cubic aluminium niobate (space group F4̄3m, cubic)
functional: EV93
relative permittivity ε_r (electronic contribution, averaged over directions): 2.279
direction-averaged n(0): 1.510
Δn (n_e − n_o): 0.000

CdZnSSe (space group Cm)
functional: TM
remark: doubtful: it includes the strain energy of another functional's geometry
E_f: -0.6 eV atom⁻¹

HfTiSi2S8 (space group I-4m2), -0.75% uniaxial strain along [100]
functional: PBE0
calculated band gap: 2.5 eV

cubic MnCoNiZn (space group F4̄3m, cubic)
functional: HSE
remark: doubtful
frequency of the lowest Γ-point optical mode (negative values denote imaginary frequencies): 186.1 cm⁻¹

orthorhombic HfZr₂TiN₂ (space group Amm2, orthorhombic)
functional: r²SCAN
E_f: -1.4 eV atom⁻¹

BeZn4S4Te (space group R3m)
functional: r²SCAN
remark: without LO-TO splitting
top zone-centre optical mode: 593 cm⁻¹

Cs3KRb2Au3F3 (space group Cm)
functional: GGA-PBEsol
G_H: 5.14 GPa
E_VRH: 13.86 GPa
VRH Poisson's ratio: 0.347
longitudinal wave velocity of the polycrystalline aggregate: 1.975 km s⁻¹
polycrystalline transverse sound velocity: 0.955 km s⁻¹

tetragonal Ca₃SnTe₄ (space group I4̄2m, tetragonal)
functional: HSE
average volume per atom: 45 Å^3/atom

L21 TiCo₂Al
functional: HSE
remark: doubtful
calculated band gap: 0.0 eV

RaSrPd2O6 (space group P3m1)
functional: HSE
remark: doubtful: it includes the strain energy of another functional's geometry
E_mix (ref. RaPdO₃ and SrPdO₃, both P63mc): 14.33 meV per atom

cubic LiKHgTe (space group F4̄3m, cubic)
functional: r²SCAN
effective mass of electrons: 0.32 m_e

monoclinic Cd₂Hg₂SeS₂Te (space group Pm, monoclinic)
functional: PET-MAD-S 1.6 (machine-learned potential)
bulk elastic modulus: 49 GPa

Cu4SO3 (space group I-42m)
functional: r²SCAN
D_calc: 5.634 g/cm³
avg. NN distance r_NN: 1.951 Å
lattice parameter a: 4.275 Å
c: 10.78 Å
O–neighbour distance averaged over the 4 closest atoms: 1.983 Å
S–neighbour distance averaged over the 4 closest atoms: 2.160 Å

Ba2HFCl2 (space group P-4m2)
functional: optB88-vdW
c33: 62.81 GPa
c44: 18.61 GPa
VRH Poisson's ratio: 0.303
longitudinal wave velocity of the polycrystalline aggregate: 4.068 km s⁻¹
polycrystalline transverse sound velocity: 2.162 km s⁻¹
Debye temperature from elastic wave velocities: 251.8 K

tetragonal BeCu₂SnTe₄ (space group I4̄2m, tetragonal)
functional: r²SCAN
remark: without LO-TO splitting
top zone-centre optical mode: 457 cm⁻¹

rhombohedral Ca₂AsI (space group R3m, rhombohedral)
functional: r²SCAN
average volume per atom: 32 Å^3/atom
experimental value: Ca2AsI (R-3m): volume 31.10 Å³/atom (diffraction)

cubic CrRu₂Zn (space group Fm3̄m, cubic), at a pressure of 10 GPa
functional: HISS
average volume per atom: 12 Å^3/atom

Zr3SiO8 (space group I-42m)
functional: r²SCAN
E_f: -3.5 eV atom⁻¹

triclinic AlPSSe₃ (space group P1, triclinic)
functional: MACE-MPA-0+D3(BJ) (machine-learned potential)
frequency of the lowest Γ-point optical mode (negative values denote imaginary frequencies): 62.23 cm⁻¹

InB4P4Sb (space group I-4)
functional: GGA-PBEsol
E_f: -0.1 eV atom⁻¹

AuSbS2 (space group Pnma)
functional: optB88-vdW
hole conductivity effective mass (directional harmonic mean): 0.958 m_e

Sn4STe3 (space group R-3m), +2% uniaxial strain along [11-20], other dimensions held
functional: r²SCAN
frequency of the lowest Γ-point optical mode (negative values denote imaginary frequencies): -82.53 cm⁻¹

trigonal MgTlSbCl₆ (space group P312, trigonal)
functional: rVV10+SOC
remark: doubtful: it relaxed to a cell whose proportions differ from the given one's by over 8%
effective mass of electrons: 1.61 m_e

CdBe7S5Se3 (space group P3m1), +0.5% biaxial strain in the (0001) plane
functional: GGA-PBEsol
strain energy per atom: 0.458 meV per atom
mean in-plane stress σ_∥ (positive = tensile): 0.893 GPa